{"formula": "PtIrCu₂", "sg": "No. 225", "xc": "TM", "density of states within about 0.2 eV of the Fermi level [states/eV per atom]": 1.684, "mean Fermi velocity [10⁵ m/s]": 2.413}
{"formula": "CaNiAgSi₂", "sg": "No. 119", "case": "in the unit cell of CaNiCuSi₂", "xc": "PBEsol", "remark": "without LO-TO splitting", "highest zone-center phonon [cm⁻¹]": 490}
{"formula": "Sr₂ScTaO₆", "sg": "No. 123", "xc": "PBEsol", "elastic constant C33 [GPa]": 355.3, "elastic constant C44 [GPa]": 84.83, "Poisson's ratio (Hill average)": 0.248, "longitudinal speed of sound in a polycrystal [km/s]": 6.866, "transverse speed of sound in a polycrystal [km/s]": 3.974, "elastic Debye temperature [K]": 556.4}
{"formula": "MnAg2AuS4", "sg": "I-42m", "xc": "r2SCAN+SOC", "magnetic moment [μB per atom]": 0.26}
{"formula": "infinite-layer LaNiO₂", "case": "(100)-plane biaxial strain: -3%, cell clamped out of plane", "xc": "PBEsol", "remark": "without LO-TO splitting", "highest zone-center phonon [cm⁻¹]": 653}
{"formula": "K₂HfCl₂I₄", "sg": "No. 12", "case": "uniaxially strained by +2.4% along [001]", "xc": "HSE06", "calculated band gap [eV]": 3.05}
{"formula": "Al₂TaNbO₈", "sg": "No. 44", "xc": "PBEsol", "volume [Å³ per atom]": 10.3}
{"formula": "CaNi₂P₄", "sg": "No. 139", "xc": "HSE06", "formation energy [eV per atom]": -0.66}
{"formula": "NaCaLaBr6", "sg": "P3", "case": "-1.5% biaxial strain in the (11-20) plane", "xc": "r2SCAN+SOC", "calculated band gap [eV]": 3.44}
{"formula": "scheelite-type barium molybdate", "xc": "r2SCAN", "remark": "without LO-TO splitting", "highest zone-center phonon [cm⁻¹]": 908, "measured": "highest zone-centre phonon 892 cm⁻¹ (spontaneous Raman)"}
{"formula": "SrHgCu₂As₂", "sg": "No. 164", "xc": "PET-OMat-S (machine-learned potential)", "elastic constant C11 [GPa]": 118.0, "elastic constant C12 [GPa]": 62.05, "elastic constant C13 [GPa]": 44.72, "elastic constant C33 [GPa]": 57.21, "elastic constant C44 [GPa]": -24.27}
{"formula": "Ga₂Sc₂AlN₅", "sg": "No. 160", "case": "at p = 3 GPa", "xc": "PBEsol", "lowest optical phonon at the zone centre (negative if imaginary) [cm⁻¹]": 104.8, "mean electronic relative permittivity": 9.035, "long-wavelength refractive index (mean over directions)": 3.006}
{"formula": "HfTiZn₂", "sg": "No. 123", "xc": "LDA", "density of states within about 0.4 eV of the Fermi level [states/eV per atom]": 0.874}
{"formula": "ScIr₂Ga", "sg": "No. 225", "case": "(110)-plane biaxial strain: +2%, cell clamped out of plane", "xc": "r2SCAN", "lowest optical phonon at the zone centre (negative if imaginary) [cm⁻¹]": 139.8}
{"formula": "Al₆AsN₅", "sg": "No. 157", "xc": "PBEsol", "calculated band gap [eV]": 2.74}
{"formula": "SnSi3", "sg": "P-3m1", "xc": "MS0", "volume [Å³ per atom]": 23.5}
{"formula": "calcium pyroniobate", "sg": "No. 12", "xc": "PET-OMAD-S (machine-learned potential)", "remark": "without LO-TO splitting", "highest zone-center phonon [cm⁻¹]": 856}
{"formula": "tungsten tetraboride", "sg": "No. 194", "xc": "HSE06", "volume [Å³ per atom]": 8.2}
{"formula": "InAl5As6", "sg": "C222", "xc": "PET-OMAD-S (machine-learned potential)", "formation energy [eV per atom]": -0.39}
{"formula": "SrRhGe₃", "sg": "No. 107", "xc": "r2SCAN", "density of states within about 0.2 eV of the Fermi level [states/eV per atom]": 0.341}
{"formula": "MgCdSi2Sb2P2", "sg": "C2", "xc": "PBEsol", "electron effective mass [electron masses]": 0.18}
{"formula": "Cd2ScIn3O8", "sg": "R-3m", "xc": "r2SCAN", "hole mass (harmonic mean over directions) [m_e]": 1.388, "highest zone-centre vibration of the computed cell [cm⁻¹]": 608.4, "energy of mixing from CdIn2O4 and CdSc2O4 in the Fd-3m structure [meV/atom]": 17.35}
{"formula": "MnGa₂S₂Se₂", "sg": "No. 1", "xc": "PBEsol", "remark": "without LO-TO splitting", "highest zone-center phonon [cm⁻¹]": 336}
{"formula": "YNiAs", "sg": "P63mc", "case": "on the lattice of YPdAs", "xc": "MACE-MPA-0 (machine-learned potential)", "remark": "doubtful", "lowest optical phonon at the zone centre (negative if imaginary) [cm⁻¹]": 47.40}